DFT (r2SCAN) run on La₂YAg [I4/mmm] finished: average volume per atom = 30.8 Å³ per atom
DFT (r2SCAN) run on Tl3PdF6 [I4/m] finished: average volume per atom = 18.4 Å³ per atom
DFT (r2SCAN) run on V₆W₃Ru [P2₁/m] finished: average volume per atom = 14.0 Å³ per atom
r2SCAN+rVV10 run on SrLaAuSe₃ [Pnma] finished: average volume per atom = 26.9 Å³ per atom
DFT (r2SCAN) run on La₆Co₂Sn [Immm] finished: average volume per atom = 29.3 Å³ per atom
r2SCAN+U run on Cu2NiO4 [Fdd2] finished: average volume per atom = 10.2 Å³ per atom
DFT (r2SCAN) run on SrMgIr₂Si [P4/nmm] finished: average volume per atom = 18.8 Å³ per atom
DFT (r2SCAN) run on Ca₆Ag₂Sn₇ [C2/m] finished: average volume per atom = 28.0 Å³ per atom
r2SCAN+U+rVV10 run on Rb₂CrCl₃F [Immm] finished: average volume per atom = 24.8 Å³ per atom
r2SCAN+rVV10 run on MgAl₂H₈ (magnesium aluminium hydride) [P-3m1] finished: average volume per atom = 12.2 Å³ per atom
DFT (r2SCAN) run on LaGa₅ [I4/mmm] finished: average volume per atom = 20.4 Å³ per atom
DFT (r2SCAN) run on Sc₃Cu₆Ga₅ [Immm] finished: average volume per atom = 15.1 Å³ per atom
r2SCAN+U+rVV10 run on Rb₂MnCl₆ [Fm-3m] finished: average volume per atom = 25.8 Å³ per atom; vs experimental value: volume 26.45 Å³/atom (diffraction)
DFT (r2SCAN) run on MnCo3Ir12 [P4/mmm] finished: average volume per atom = 13.6 Å³ per atom
DFT (r2SCAN) run on La2NiIrB2N2 [P-4m2] finished: average volume per atom = 13.5 Å³ per atom
DFT (r2SCAN) run on Na3In3RhO8 [R-3m] finished: average volume per atom = 12.8 Å³ per atom
DFT (r2SCAN) run on La₂PtCu₃Ga₄ [P-4m2] finished: average volume per atom = 18.6 Å³ per atom
DFT (r2SCAN) run on Pr₃Ni₂Ga₂ [Pbcm] finished: average volume per atom = 21.8 Å³ per atom
r2SCAN+rVV10 run on Cs₂NdGdS₄ [P-3m1] finished: average volume per atom = 30.0 Å³ per atom
r2SCAN+U run on MnTaMoO₆ [P4₂nm] finished: average volume per atom = 11.6 Å³ per atom
r2SCAN+rVV10 run on RbPbAlTe3 [Cmcm] finished: average volume per atom = 36.5 Å³ per atom
DFT (r2SCAN) run on Ta3RhAl2C [Fd-3m] finished: average volume per atom = 14.2 Å³ per atom
r2SCAN+rVV10 run on C₁₁H₁₈O₃ [P2₁] finished: average volume per atom = 8.3 Å³ per atom
r2SCAN+rVV10 run on FrNpTe2 [P63/mmc] finished: average volume per atom = 41.9 Å³ per atom